Calculated properties

crystal & symmetry & case & method & remark & mean atomic volume [Å³/atom] & experiment \\
\hline
AgCo2AlTe4 & I-42m & - & PBEsol & not the ground state; doubtful & 25 & - \\
2H-NbSe₂ & P6₃/mmc & uniaxial strain ε = +2% along [11-20] & r2SCAN+D3(BJ) & - & 22 & unstrained NbSe2 (P63/mmc): volume = 21.44 Å³/atom (diffraction) \\
Ba₂HgSe₂F₂ & P-4m2 & - & MS0 & - & 25 & - \\
Ge₂SiN₄ & I-42d & uniaxial strain ε = -2% along [001] & PBEsol & - & 11 & - \\